Computed values

* cubic strontium titanium oxide: vdW-DF-cx C33 347 GPa, C44 116 GPa, C66 116 GPa; vs observed: C44 121.5 GPa (cubic, single crystal, 298 K, adiabatic)
* PbFCl-type strontium fluoride chloride: MS2 C33 75.9 GPa, C44 28.8 GPa, C66 30.9 GPa; vs observed: C33 76.8 GPa (ultrasonic and Brillouin scattering), C44 28.7 GPa (ultrasonic and Brillouin scattering), C66 31.5 GPa (ultrasonic and Brillouin scattering)
* Li2GeO3 (space group Cmc21): r2SCAN+D3 C33 144 GPa, C44 56.6 GPa, C66 38.2 GPa
* RbCaF3 (space group Pm-3m): r2SCAN+rVV10 C33 129 GPa, C44 21.0 GPa, C66 21.0 GPa